Crystal & Space group & System & Method & Remark & Result & observed \\
\hline
Al5 Cu1 Ir1 Nb1 & P3m1, No. 156 & - & HSE & - & computed energy gap 0.00 eV & - \\
Mo2 S2 Se1 Te1 & P2$_{1}$/m, No. 11 & - & BEEF-vdW & doubtful: it includes the strain energy of another functional's geometry & formation energy per atom -0.59 eV/atom & - \\
Hg7 S3 Te4 & R3m, No. 160 & - & Stillinger-Weber (force field) & - & elastic tensor component C$_{44}$ 15.44 GPa; ν (Hill average) 0.355; longitudinal sound velocity v$_{l}$ (polycrystalline) 2.971 km s⁻¹; transverse elastic wave velocity in the polycrystal 1.410 km s⁻¹; Debye temperature derived from elastic moduli 152.5 K & - \\
Al1 Ga2 In3 P6 & Pm, No. 6 & - & PET-OMat-S (machine-learned potential) & - & Hill shear modulus 38.35 GPa; Hill-averaged Young's modulus 96.69 GPa; ν (Hill average) 0.261; hardness (Vickers, empirical estimate) 5.790 GPa; longitudinal sound velocity v$_{l}$ (polycrystalline) 5.372 km s⁻¹; transverse elastic wave velocity in the polycrystal 3.056 km s⁻¹ & - \\
Cd1 Mg1 O7 Zn5 & R3m, No. 160 & at a pressure of 2.5 GPa & PET-MAD-S 1.6 (machine-learned potential) & - & average volume per atom 12.1 Å³/atom & - \\
InBiSe2 & C2/m & - & PET-MAD-S 1.6 (machine-learned potential) & - & formation energy per atom -0.49 eV/atom & - \\
Bi3 Ga3 In1 P1 & Pmm2, No. 25 & - & TM & - & DOS within ~0.2 eV of E$_{F}$ 0.118 states/eV per atom & - \\
LaPdAl & P-6m2 & - & SevenNet-0 (machine-learned potential) & doubtful: it relaxed to a cell whose proportions differ from the given one's by over 8% & formation energy per atom -0.78 eV/atom & - \\
Ga2 In1 Se2 Te1 & - & two-dimensional structure, uniaxial strain ε$_{yy}$ = +3%, y in-plane and ⊥ shortest lattice vector & SCAN & - & computed energy gap 1.36 eV & - \\
Ba1 O3 Sn2 & C2/c, No. 15 & - & r²SCAN & - & average volume per atom 20.9 Å³/atom & - \\
Fe1 Si2 Ta2 & P4/mbm, No. 127 & at a pressure of 6 GPa & r²SCAN & - & relative change in volume ΔV/V$_{0}$ -2.443 % & - \\
InBi & P4/nmm & +2.4% biaxial strain in the (110) plane, other dimensions held & r²SCAN & - & mean in-plane stress (negative in compression) 1.360 GPa & - \\
Cr1 H6 Rb3 & Fm$\bar{3}$m, No. 225 & - & N12 & without LO-TO splitting & highest-frequency Γ mode without LO–TO splitting 1612 cm⁻¹ & - \\
RuNiPt6 & I4/mmm & - & GGA-PBEsol & - & DOS within ~0.2 eV of E$_{F}$ 1.527 states/eV per atom & - \\
Cr1 N5 Ti3 V1 & R3m, No. 160 & (0001) plane strained biaxially by +1% & GGA-PBEsol & - & lattice parameter a 2.983 Å; lattice parameter c 35.16 Å; crystal density 5.819 g cm⁻³; mean nearest-neighbour (NN) spacing 2.073 Å; shortest Ti–X distance (X in the first shell) 2.089 Å; maximum distance from Ti to its first-shell neighbors 2.114 Å & - \\
Cr3 Sb2 V3 & R32, No. 155 & - & HSE & - & computed energy gap 0.00 eV & - \\
ZrGa2-type TiAl$_{2}$ & - & (100) plane strained biaxially by +1.5% & vdW-DF2 & - & average volume per atom 17.0 Å³/atom & unstrained TiAl2 (Cmmm): volume 16.09 Å³/atom (diffraction) \\
Hg1 Pb3 S5 Zn1 & R3m, No. 160 & - & r²SCAN & - & average volume per atom 29.5 Å³/atom & - \\
Ba2YBiO2Te3 & Cm & on the lattice of Ba2ScBiO2Te3 & HSE & - & computed energy gap 2.59 eV & - \\
Cr3 Ge1 & Fm$\bar{3}$m, No. 225 & - & LDA (VWN) & - & DOS within ~0.2 eV of E$_{F}$ 1.093 states/eV per atom; mean carrier speed at the Fermi energy 2.659 10⁵ m/s; highest spin moment of any atom 0.000 μB & - \\
Hg1 Na1 Pb1 Sb1 & F$\bar{4}$3m, No. 216 & - & DFT-LDA & - & formation energy per atom -0.18 eV/atom & - \\
Ba2 Ge1 O6 Ti1 & P4/mmm, No. 123 & lattice parameters set to Ba$_{2}$ZrGeO$_{6}$ values & MS1 & - & lowest photon energy hν with α ≥ 10 μm⁻¹ 2.923 eV; reflectance R at λ = 589 nm 20.07 %; refractive index at 589 nm 2.623; extinction coefficient k at 589 nm 0.003; refractive index at 193 nm 2.125; extinction coefficient k at 193 nm 0.743 & - \\
ZnTe & P6422 & - & DFT-LDA & doubtful: the gap is so narrow that the bands may be inverted & effective mass of electrons 0.03 m_e & ZnTe (F-43m): electron mass 0.13 m_e \\
CaIn2Sb & P4/mmm & - & PET-MAD-S 1.6 (machine-learned potential) & - & Hill shear modulus 17.12 GPa; Hill-averaged Young's modulus 44.84 GPa; elastic tensor component C$_{11}$ 69.22 GPa; elastic tensor component C$_{12}$ 32.59 GPa; elastic tensor component C$_{13}$ 24.79 GPa; elastic tensor component C$_{33}$ 54.41 GPa & - \\
β-KrF2 & P42/mnm & at 8 GPa & HSE06+D3 & - & average volume per atom 15.9 Å³/atom & - \\
Ba1 C1 F2 Mn1 O3 & P6$_{3}$/m, No. 176 & ↑↓↑↓ spin stacking of (0001) planes & HSE & - & net spin moment 0.00 μB/atom & - \\
GaAlSe3 & Cmc21 & +2% uniaxial strain along [001] & PET-OMat-S+D3(BJ) (machine-learned potential) & - & strain-induced change in total energy 2.874 meV per atom; tension-positive uniaxial stress 1.944 GPa & - \\
C4 Nb3 Sc1 Y1 & Cm, No. 8 & (001) plane strained biaxially by -2.4% & r²SCAN & - & lattice parameter a 10.41 Å; b-axis lattice constant 3.132 Å; lattice parameter c 8.156 Å; crystal density 6.479 g cm⁻³; mean nearest-neighbour (NN) spacing 2.183 Å; shortest Sc–X distance (X in the first shell) 2.212 Å & - \\
Cd1 Mg1 O6 Sn4 & Pm, No. 6 & - & r2SCAN+D3(BJ) & - & average volume per atom 17.3 Å³/atom & - \\
NiRh2Cu5 & Pmmm & - & PET-OMat-S (machine-learned potential) & - & Hill shear modulus 57.91 GPa; Hill-averaged Young's modulus 156.2 GPa; ν (Hill average) 0.349; longitudinal sound velocity v$_{l}$ (polycrystalline) 5.060 km s⁻¹; transverse elastic wave velocity in the polycrystal 2.437 km s⁻¹; Debye temperature derived from elastic moduli 352.5 K & - \\
Pd3 Sn1 Sr4 & Pmm2, No. 25 & - & r²SCAN & - & formation energy per atom -0.62 eV/atom & - \\
Cd1 Hg1 Te4 Zn2 & Amm2, No. 38 & Cm ordered phase, 46% dissimilar pairs & GGA-PBEsol & - & effective mass of electrons 0.04 m_e & - \\